DFT results

Compound; Space group; Case; experimental value; Method; Remark; Result
Y2Ga4ScAlN8; Amm2, no. 38; -; -; DD-r2SCANH; -; theoretical energy gap 2.97 eV
Li3NbS2Se2; Cmm2, no. 35; -; -; PET-OMat-S (machine-learned potential); -; formation energy per atom -1.09 eV atom⁻¹
Ge2N2O; Cmc21; +1% uniaxial strain along [010]; -; mBJ; -; theoretical energy gap 4.62 eV
HfCo2Sn; P4_2/mmc, no. 131; spins alternating (110) planes; -; DFT-r2SCAN; -; "density of electronic states g(E) within roughly 0.4 eV on either side of the Fermi level 0.638 states/eV per atom; largest local spin magnetic moment μ_spin 1.071 μ_B"
Rb2CuVCl6; P-3m1, no. 164; -; -; MACE-MPA-0 (machine-learned potential); -; volume 26.6 A^3/atom
Au3TaTe4; P-42m, no. 111; -; -; MACE-MPA-0 (machine-learned potential); doubtful: it relaxed to a cell whose proportions differ from the given one's by over 8%; volume 31.2 A^3/atom
Mg2SiTe4; I-42m, no. 121; -; -; WC; -; "Hill-averaged Poisson ratio 0.350; longitudinal wave speed c_L in a polycrystal 3.041 km s⁻¹; polycrystalline transverse sound velocity 1.462 km s⁻¹; Debye characteristic temperature from elastic data 152.5 K"
Ta4Ru; I4/m, no. 87; -; -; DFT-HSE06; -; formation energy per atom -0.32 eV atom⁻¹
CsCdBiBr6; P312, no. 149; -; -; DFT-HSE06; -; "unit-cell edge length a 7.369 Å; unit-cell parameter c 8.125 Å; density 4.058 g/cm3; average nearest-neighbour interatomic distance 2.907 Å"
tetragonal BaCu2S2; -; +5.4% shear strain between [001] and [100]; unstrained BaCu2S2 (α, Pnma): band gap 2.3 eV; GW (G0W0 from PBE); -; theoretical direct band gap 0.822 eV
VMo2TaSe8; P3m1, no. 156; -; -; rev-vdW-DF2; -; net magnetization 0.07 μ_B/atom
cubic titanium(II) oxide; -; -; -; DFT-PBEsol; -; bulk modulus 252 GPa
LaIr2Sn2; I4/mmm, no. 139; -; -; DFT-HSE06; -; lowest ω_opt(Γ) (< 0 if imaginary) 79.06 cm^-1
TiIrGe; P-62m, no. 189; -; -; MACE-MPA-0 (machine-learned potential); -; lowest ω_opt(Γ) (< 0 if imaginary) 27.20 cm^-1
Mn4CuAl5; P4/mmm, no. 123; -; -; PET-OMat-S (machine-learned potential); -; formation energy per atom -0.29 eV atom⁻¹
Hf3ZrPd4Ge4; Pm, no. 6; -1% biaxial strain in the (001) plane; -; DFT-r2SCAN; -; "energy difference ΔE with respect to the unstrained lattice 3.107 meV per atom; ⟨σ_∥⟩ (tension positive) -2.989 GPa"
Zn2InSb2; I4/mmm, no. 139; -; -; rMS-RPBEl; doubtful: it includes the strain energy of another functional's geometry; total-energy difference E − E_P-3m1 46.65 meV per atom
Ca2CoNi3; C2/m, no. 12; -; -; DFT-r2SCAN; -; volume 15.4 A^3/atom
WC; P63/mmc; -; WC (P-6m2): volume 10.38 Å³/atom (300 K, diffraction); DFT-PBEsol; -; volume 10.4 A^3/atom
LiAuAl2Se4; I-42m, no. 121; -; -; DFT-PBEsol; -; theoretical energy gap 1.19 eV
ScNbZn4; F-43m; -; -; PET-OMat-S (machine-learned potential); -; volume 16.1 A^3/atom
GaCoF6; R-3, no. 148; -; -; v2-sregTM; -; "spin polarization near E_F -99.99 %; largest local spin magnetic moment μ_spin 3.194 μ_B"
Ag6Si2O7; P2/c; -; -; SCAN; doubtful: the cell may not be fully relaxed; median photon energy of the optical transitions 5.705 eV
NaP3O8; C2/m, no. 12; -3% uniaxial strain along [001]; -; MN15-L; -; theoretical energy gap 5.42 eV
ordered Rb0.8K0.2H; R-3m, no. 166; -; -; DFT-r2SCAN; -; formation energy per atom -0.26 eV atom⁻¹
MgLi2SiSe4; I-42m, no. 121; -; -; PET-OMAD-S (machine-learned potential); -; formation energy per atom -0.96 eV atom⁻¹
Al5InN6; P2/m, no. 10; -; -; DFT-r2SCAN; -; harmonic average of the effective mass of holes over crystal directions 0.889 mₑ
CaAgBi; P6_3mc, no. 186; -; -; DFT-HSE06; -; formation energy per atom -0.65 eV atom⁻¹
K2HgF6; Fm-3m, no. 225; -; -; DFT (LDA); -; formation energy per atom -1.93 eV atom⁻¹
orthorhombic NiGe; Pnma; -; -; DFT-PBEsol; -; density of electronic states g(E) within roughly 0.2 eV on either side of the Fermi level 0.274 states/eV per atom
zinc diphosphide (ZnP2); Pna2_1, no. 33; -; ZnP2 (P21/c): hole mass 4.27 m_e (along a, exciton reflectivity and transmission spectra); DFT-PBEsol; -; harmonic average of the effective mass of holes over crystal directions 0.385 mₑ
Mg3Zn4Se7; R3m; -; -; DFT-PBEsol; -; formation energy per atom -0.89 eV atom⁻¹